When Mn substituting for Bi (Mn_Bi) in a sheet of BiSbSe₃ (with 25% manganese) is calculated with DFT-PBE (remark: doubtful), the work function is 5.3 eV. We ran r²SCAN+D3(BJ) on Bi substituting for Te (Bi_Te) in MoSeTe [P6̄m2] (site fraction 1/8) and found that its unit-cell parameter a is 3.399 angstrom, its lattice parameter c is 13.70 angstrom, its avg. dopant–NN distance (3 neighbors) is 2.863 angstrom and its atomic volume change ΔΩ/Ω0 is 0.067 %. We ran DFT-PBEsol on ordered Cs₀.₇₅Rb₀.₂₅Cl [Im3̄m] and found that its relative permittivity εr (electronic contribution, averaged over directions) is 2.918, its mean long-wavelength refractive index is 1.708 and its ne − no is 0.000. We ran MACE-MPA-0 (machine-learned potential) on As substituting for Ge (As_Ge) in TaGe₂ (tantalum digermanide) [P3₂12] (site fraction 1/18) and found that its ΔE_sub is 0.2 eV. When a two-dimensional crystal of TiMoTe₄ [Pmn2₁] (2-layer) is calculated with r²SCAN+D3(BJ), the electronic density of states near the Fermi level (within about 0.2 eV) is 0.602 states/eV per atom. We ran r²SCAN+rVV10 on W substituting for Nb in TaNbC2 [R-3m] (1 in 7) (remark: doubtful: it includes the strain energy of another functional's geometry) and found that its ΔE_sub is 1.7 eV. When a Ga₂AlP₃(010) slab [Imm2] (11.7-Å-thick slab) is calculated with PBE+D3, the CBM depth below vacuum is 4.3 eV. We ran revPBE+D3(BJ) on akimotoite (magnesium metasilicate) [R3̄] (remark: doubtful: the cell isn't fully relaxed) and found that its hole eff. mass (directional harmonic avg.) is 2.272 m0. When cubic cesium zirconium iodide is calculated with TPSS, the calculated E_gap is 1.9 eV. When a sheet of SnGeSeTe [Pmc21] (3 layers) is calculated with rev-vdW-DF2, the cleavage energy is 0.5 J/m^2. We ran RPBE+D3+SOC on a CsLaSi₄(110) slab [C222₁] (6.7-Å-thick slab) (remark: doubtful) and found that its electronic density of states near the Fermi level (within about 0.2 eV) is 0.309 states/eV per atom. Experiment gives SbI3Cl8 (P-1) a = 7.09 Å (single crystal, single-crystal X-ray diffraction, on the paper's own axes). We ran r²SCAN+D3(BJ) on SbI₃Cl₈ [P1̄] and found that its unit-cell parameter a is 7.077 angstrom, its lattice parameter b is 7.089 angstrom and its lattice parameter c is 7.724 angstrom. We ran optB88-vdW on Sn₂Ge₂TeS₅ [P2₁] (remark: doubtful: it includes the strain energy of another functional's geometry) and found that its alloy formation enthalpy from the P21/c parent compounds SnGeS₃ and SnGeTe₃ is 23.87 meV/atom. When F substituting for O in TiO2 [P3121] (1 in 18) is calculated with DFT-PBE, the ΔE_sub is 0.7 eV. We ran DFT-PBE on B substituting for C (B_C) (site 1 of 3) in monoclinic Nb₆C₅ [C2/m] (with 6.67% boron) and found that its electronic density of states near the Fermi level (within about 0.4 eV) is 0.312 states/eV per atom. When Si2SnGe [P31m] is calculated with GFN1-xTB (tight binding), the bulk modulus B is 77 GPa.